Compound  Symmetry  Theory  Volume per atom [Å³ per atom]  experimental value
BaMgF4  Cmcm  r²SCAN  14.2  BaMgF4 (Cmc21): volume = 14.43 Å³/atom (10 K, diffraction)